Simulation summary

* VCrMn (space group I4mm): r2SCAN field gradient Vzz (V) 2.07 ×10²¹ V/m², field gradient's asymmetry (V) 0.00, quadrupole coupling size (V) 2.60 MHz, highest NQR line (V) 0.558 MHz, field gradient Vzz (Cr) 0.49 ×10²¹ V/m², field gradient's asymmetry (Cr) 0.00
* YNi2Sb2 (space group P4/nmm): r2SCAN nearest neighbours (Ni–Sb) 2.46 Å, nearest neighbours (Y–Ni) 3.20 Å
* ScZrCu (space group No. 69): r2SCAN nearest neighbours (Cu–Cu) 2.51 Å, nearest neighbours (Sc–Cu) 2.77 Å, nearest neighbours (Zr–Zr) 2.89 Å
* Co<sub>17</sub>Ni<sub>12</sub> (space group No. 217): r2SCAN magnetisation 1.48 T, spin polarisation at Fermi level -72 %
* hexagonal rhenium diboride: r2SCAN bulk modulus 354 GPa [measured: bulk modulus = 317 GPa (polycrystal, 300 K, resonant ultrasound spectroscopy)]
* β-hafnium tetrafluoride: r2SCAN elastic constant (C46) -2.7 GPa
* ZrPd<sub>14</sub>Au (space group No. 123): r2SCAN states at the Fermi level per eV per atom of its element (Zr 4d) 0.14, states at the Fermi level per eV per atom of its element (Pd 4d) 1.11, states at the Fermi level per eV per atom of its element (Au 5d) 0.18
* ZrCo2Pt (space group P4/mmm): r2SCAN states at the Fermi level per eV per atom of its element (Zr 4d) 0.21, states at the Fermi level per eV per atom of its element (Co 3d) 0.77, states at the Fermi level per eV per atom of its element (Pt 5d) 0.081
* C<sub>26</sub>H<sub>32</sub>N<sub>2</sub>O<sub>8</sub> (space group No. 2): r2SCAN+rVV10 shifted to the HSE06 gap refractive index at 589 nm (at 36° from b) 1.62, refractive index at 589 nm (at 32° from a) 1.69, refractive index at 589 nm (at 51° from c) 1.79
* Sc<sub>3</sub>BSb (space group No. 221): r2SCAN states at the Fermi level 0.51 per eV per atom
* Ba6PdAs (space group P-31c): r2SCAN density 3.95 g/cm³
* Na<sub>2</sub>FeSnS<sub>4</sub> (space group No. 82): r2SCAN+rVV10 electron mass (in the ab plane) 6.1 m_e, electron mass (along c) 5.3 m_e
* Mg<sub>2</sub>Ag<sub>2</sub>Al (space group No. 15): r2SCAN width of hyperbolic range 0.00 eV, mean interband ε2 from 800 to 2500 nm 27
* PtSnO<sub>4</sub> (space group No. 65): r2SCAN energy above hull 27 meV/atom, cohesive energy 4.60 eV/atom, density 9.09 g/cm³, formation energy with spin-orbit coupling -1.235 eV/atom
* NaAg<sub>2</sub>InF<sub>6</sub> (space group No. 14): r2SCAN mean Bader charge (Na) 0.91 e, mean Bader charge (Ag) 0.79 e, mean Bader charge (In) 2.18 e, mean Bader charge (F) -0.78 e
* Sc<sub>2</sub>Mg<sub>2</sub>Ag<sub>2</sub>AuZn (space group No. 115): r2SCAN mean interband ε2 from 800 to 2500 nm 35